Crystal; Space group; System; Functional; Remark; Result; measured
MgS2; Pa-3; +2% biaxial strain in the (001) plane, other dimensions held; LDA; -; calculated band gap 2.17 eV; -
ordered Ta0.5Nb0.5W; P2/m; -; SG4; -; formation energy -0.06 eV/atom; -
K2ZnGeCl6; R3; -1.5% biaxial strain in the (10-10) plane; PBEsol; without LO-TO splitting; highest zone-center phonon frequency 344 cm-1; -
CsRbLiSb; P2_1/m; -; PBEsol; -; formation energy -0.47 eV/atom; -
HfZn3; P4/mmm; -; HSE06; without LO-TO splitting; highest zone-center phonon frequency 185 cm-1; -
Cd2Zr3O8; C2/m; -2.4% uniaxial strain along [001]; r2SCAN+rVV10; -; calculated band gap 3.80 eV; -
CaSc2Ni3; P4/mmm; -; PBEsol; -; "elastic constant C33 140.6 GPa; elastic constant C44 36.41 GPa; Poisson's ratio (Hill average) 0.316; longitudinal speed of sound in a polycrystal 5.107 km/s; transverse speed of sound in a polycrystal 2.650 km/s; elastic Debye temperature 347.1 K"; -
davemaoite (monocalcium silicate); Pm-3m; +1% uniaxial strain along [001]; MACE-MPA-0+D3(BJ) (machine-learned potential); without LO-TO splitting; highest zone-center phonon frequency 744 cm-1; -
Sc2Hf2O5Se2; I4/mmm; -; r2SCAN; -; volume 16.0 Å³/atom; -
ordered K0.5Na0.5LiSe; P4mm; -; HSE06; -; volume 22.5 Å³/atom; -
ordered Zn0.25Hg0.75S0.25Se0.5Te0.25; Pmm2; -; PBEsol; -; "transverse speed of sound in a polycrystal 1.490 km/s; elastic Debye temperature 165.8 K"; -
Ba2CdWO6; I4/m; -; PET-OMAD-S (machine-learned potential); without LO-TO splitting; highest zone-center phonon frequency 809 cm-1; Ba2CdWO6 (Fm-3m): highest zone-centre phonon = 845 cm⁻¹ (powder, Raman)
HgGa2Se4; P-42m; -; PBEsol; without LO-TO splitting; highest zone-center phonon frequency 260 cm-1; -
Zr3Mo; P4/nmm; -; PBEsol+DMFT; -; "largest lasting moment of a d shell in the paramagnet 0.179 μB; largest instantaneous moment of a d shell 1.753 μB; mass enhancement of the quasiparticles 1.046"; -
Pb3CdSe2Te2; R3m; -; M06-SX; -; calculated band gap 1.19 eV; -
ordered MgSn0.75Ge0.25Sb2; P1; -; LDA; doubtful: the gap is so narrow that the bands may be inverted; hole mass (harmonic mean over directions) 0.075 m_e; -
Sr2RuAlO6; Fm-3m; +1.5% biaxial strain in the (001) plane; LDA; not the ground state; "density of states within about 0.2 eV of the Fermi level 0.485 states/eV per atom; spin polarisation near the Fermi level -1.84 %; largest spin moment on one atom 1.098 μB"; -
GaCl (gallium(I) chloride); C2/m; +3.6% shear strain between [100] and [010]; HSE06+D3; -; calculated band gap 1.32 eV; -
WAlO4; C2/m; -; r2SCAN; -; volume 9.9 Å³/atom; volume = 9.78 Å³/atom (diffraction)
Re3Si4; I4/mmm; -; HSE06; without LO-TO splitting; highest zone-center phonon frequency 445 cm-1; -
D019 Ni3In; -; -2.4% uniaxial strain along [1-100]; HLE17; -; "density of states within about 0.2 eV of the Fermi level 1.072 states/eV per atom; spin polarisation near the Fermi level -28.09 %; largest spin moment on one atom 0.080 μB"; -
CsKGaCl5; Imm2; -; HSE06; doubtful: it includes the strain energy of another functional's geometry; energy of mixing from Cs2GaCl5 and K2GaCl5 in the I4mm structure 7.464 meV/atom; -
CdGeSeTe; P3m1; -; r2SCAN+D3(BJ); -; volume 29.6 Å³/atom; -
Ti4V2CN; P-3m1; -; MS0; doubtful: it includes the strain energy of another functional's geometry; formation energy -0.58 eV/atom; -